Calculated properties

Cs2Cu2P6O18·8H2O (space group P-1, #2) by r2SCAN -> me* 11.00 m₀
C9H10BrIO (space group P-1, #2) by r2SCAN+rVV10 -> V/N 11 Å^3/atom [expt.: volume = 12.00 Å³/atom (203 K, diffraction)]
WCoNi2 (space group I-4m2, #119) by r2SCAN -> N(EF) with SOC 0.61 per eV per atom, atomisation energy per atom including spin-orbit effects 5.32 eV/atom
Ra3In2O5F2 (space group I4/mmm, #139) by r2SCAN shifted to the HSE06 gap -> n⊥c (λ = 589 nm) 1.94, c-axis refractive index at 589 nm 1.90
Y2Ag3 (space group Fdd2, #43) by r2SCAN -> yttrium electric field gradient (Vzz) -2.93 ×10²¹ V/m², quadrupole asymmetry parameter for yttrium 0.32
Mg14TiVO16 (space group P4/mmm) by r2SCAN+U -> energy offset ΔE to the next same-spin valence band 0.05 eV
Sr2ZnBiSb (space group Cmc21) by r2SCAN+rVV10 -> electron effective mass for density of states calculations 0.28 m₀, electron effective density of states (Nc) at 300 K 3.8e+18 per cm³, energy separation to the next conduction band 0.54 eV, hole effective mass 0.33 m₀, hole DOS mass mdh 0.42 m₀, effective valence band density of states (300 K) 6.8e+18 per cm³
Y2AlSn2 (space group P4/mbm, #127) by r2SCAN -> Sn 5p electron count per atom (filled states) 2.9, centroid of the occupied Sn 5p PDOS (EF = 0) -3.20 eV
CaYAuTe3 (space group Pnma, #62) by HSE06 -> computed minimum direct band gap 1.31 eV, computed E_gap with SO coupling 1.10 eV, computed direct band gap with SOC 1.16 eV
La8Ru3Ir (space group Cm, #8) by r2SCAN -> La 5d electron count per atom (filled states) 2.0, centroid of the occupied La 5d PDOS (EF = 0) -1.89 eV, La 4f electron count per atom (filled states) 0.2, centroid of the occupied La 4f PDOS (EF = 0) -1.96 eV, Ru 4d electron count per atom (filled states) 7.4, centroid of the occupied Ru 4d PDOS (EF = 0) -2.37 eV
Zr2Co (space group Cmcm) by r2SCAN -> reflectivity at 450 nm 55 %, reflectivity at 550 nm 57 %, reflectivity at 633 nm 56 %, reflectivity at 650 nm 57 %
Ba2Pt6GaB (space group R-3m, #166) by r2SCAN -> ε′(633 nm) 0.77, imaginary part of the relative permittivity at 633 nm 19